Computed values

- TaTe$_4$ (space group P4/mcc): GGA-PBE calculated E$_g$ 0.00 eV [measured: band gap = 0 eV (metallic, no gap)]
- RhPt (space group P4/mmm): AM05 calculated E$_g$ 0.00 eV
- (010) Li$_3$AlGa$_2$S$_3$Se$_3$ surface (space group Cm), t$_{film}$ = 11.0 Å: r²SCAN calculated E$_g$ 2.54 eV
- ZrPt$_3$SeS$_7$, 2D sheet: HSE06@PBE calculated E$_g$ 1.83 eV
- B2 PdCu (space group Pm-3m), (110) surface, 10.5 Å film: r²SCAN calculated E$_g$ 0.00 eV [measured: bulk PdCu (Pm-3m): band gap = 0 eV (metallic, no gap)]
- (111) vacancy-ordered double perovskite Rb$_2$WCl$_6$ surface, t$_{film}$ = 17.0 Å: r2SCAN+rVV10 calculated E$_g$ 0.00 eV
- (010) orthorhombic LiGaS$_2$ surface, t$_{film}$ = 15.8 Å: r²SCAN calculated E$_g$ 3.43 eV [measured: bulk LiGaS2 (Pna21): band gap = 3.93 eV (300 K, optical absorption)]
- Sb$_2$Se$_3$ (space group Pnma), 2D sheet, layer count 2: PBE+D3(BJ) calculated E$_g$ 0.72 eV [measured: bulk Sb2Se3 (Pnma): band gap = 1.15 eV]
- HfWCN (space group P31m): optB86b-vdW calculated E$_g$ 0.00 eV
- InS (space group C2/m): HSE03 calculated E$_g$ 1.29 eV [measured: InS (orthorhombic, Pnnm): band gap = 2.11 eV (single crystal, 10 K, optical absorption)]
- Ba$_2$ZrHfO$_6$ (space group P4/mmm): PBE0@PBE calculated E$_g$ 5.81 eV
- (0001) NbW$_4$ surface (space group R$\bar{3}$m), t$_{film}$ = 13.9 Å: PW91 calculated E$_g$ 0.00 eV
- HfSnO4 (space group Pmn21): HSE06@PBE calculated E$_g$ 4.09 eV
- rock-salt MgS (space group Fm$\bar{3}$m): HSE06@PBE calculated E$_g$ 3.82 eV
- (110) W$_3$Mo$_4$ surface (space group C2/m), t$_{film}$ = 4.3 Å: optB88-vdW calculated E$_g$ 0.00 eV
- AlB2-type ScB$_2$ (space group P6/mmm): rSCAN calculated E$_g$ 0.00 eV [measured: band gap = 0 eV (a metal, no gap)]
- (100) Ge$_2$Si surface (space group Imma), H-terminated 5.9 Å slab: HSE06@PBE calculated E$_g$ 2.18 eV
- (110) CrAu$_4$ surface (space group I4/m), t$_{film}$ = 13.8 Å: GGA-PBEsol calculated E$_g$ 0.00 eV
- Hf3TiO8 (space group Immm), (010) surface, 10.0 Å film: HSEsol calculated E$_g$ 3.73 eV
- NaSbO2 (space group C2/c): vdW-DF-cx calculated E$_g$ 1.37 eV
- (11$\bar{2}$0) MnCo surface (space group P$\bar{6}$m2), t$_{film}$ = 7.3 Å: GGA-PBE (remark: doubtful) calculated E$_g$ 0.00 eV
- Ga2Al2PN3 (space group Fmm2), (110) surface, 11.9 Å film: GGA-PBEsol calculated E$_g$ 0.90 eV
- oP10-FeB$_4$: GGA-PBE calculated E$_g$ 0.00 eV [measured: band gap = 0 eV (a metal, no gap)]
- NiSe (space group P4/nmm): optB86b-vdW calculated E$_g$ 0.00 eV
- (001) rutile-type MgH$_2$ surface, t$_{film}$ = 12.0 Å: rev-vdW-DF2 calculated E$_g$ 3.43 eV
- Si6Ge2CSn3 (space group Cm): r²SCAN calculated E$_g$ 0.00 eV
- beta-MgCl$_2$ (space group P$\bar{3}$m1), 2D sheet, 1-layer: HSE06@PBE calculated E$_g$ 7.45 eV [measured: bulk MgCl2 (R-3m): band gap = 9.2 eV]
- (110) zinc-blende CdTe surface (space group F$\bar{4}$3m), t$_{film}$ = 9.4 Å: HSE06@PBE calculated E$_g$ 2.01 eV [measured: bulk CdTe (F-43m): band gap = 1.44 eV]
- CdSnSb2 (space group R3m), (11-20) surface, 4.6 Å film: GGA-PBE calculated E$_g$ 0.74 eV
- (001) B1 CdO surface, t$_{film}$ = 7.1 Å: BLYP calculated E$_g$ 0.00 eV [measured: CdO (Fm-3m): optical gap = 2.3 eV (undoped)]
- CsRb$_3$Pt$_2$Cl$_{12}$ (space group P$\bar{4}$m2): r²SCAN calculated E$_g$ 2.17 eV
- 2H-CdI$_2$ (space group P$\bar{3}$m1), 2D sheet, layer count 2: HSE06@PBE calculated E$_g$ 3.21 eV [measured: CdI2 (P-3m1): band gap = 3.48 eV (an indirect gap, at 77 K, by optical absorption, on a single crystal)]